Calculated properties

* tausonite (SrTiO3): revPBE mean atomic volume 12.4 Å3/atom [experimental value: volume 11.85 Å³/atom (diffraction)]
* monoclinic ordered Sn0.25Ge0.75Se [#6]: rev-vdW-DF2 mean atomic volume 24.4 Å3/atom
* monoclinic PbGe5 [#4], (001) biaxial strain, ε = +2%: SevenNet-l3i5 (machine-learned potential) mean atomic volume 24.2 Å3/atom
* Na2Cl3 [R-3c]: MACE-MPA-0 (machine-learned potential) (remark: doubtful: it relaxed to a cell whose proportions differ from the given one's by over 8%) mean atomic volume 25.8 Å3/atom
* NbCuBr2F [P2/m]: r²SCAN mean atomic volume 20.6 Å3/atom
* tetragonal Sr2HfTiO6 [#127]: SevenNet-0 (machine-learned potential) mean atomic volume 13.1 Å3/atom
* tetragonal CdSnO2 [#129], pressure: 1.5 GPa: PET-OMat-S+D3(BJ) (machine-learned potential) mean atomic volume 15.5 Å3/atom
* rhombohedral AgNiAsCl [#160], (0001) biaxial strain, ε = +1.5%: vdW-DF-cx mean atomic volume 18.1 Å3/atom
* NiAl3 [I4/mmm]: MACE-MPA-0 (machine-learned potential) mean atomic volume 13.9 Å3/atom
* RbPb2PBr2 [P-6m2], +1% biaxial strain in the (0001) plane: GGA-PBEsol mean atomic volume 31.7 Å3/atom
* orthorhombic BaTiO3, pressure: 6 GPa: GGA-PBE mean atomic volume 12.8 Å3/atom [experimental value: BaTiO3 (Amm2) at ambient pressure: volume 12.87 Å³/atom (diffraction)]
* cubic perovskite YAlO3 [#221]: MACE-MPA-0 (machine-learned potential) mean atomic volume 10.2 Å3/atom [experimental value: YAlO3 (P63/mmc): volume 12.34 Å³/atom (diffraction)]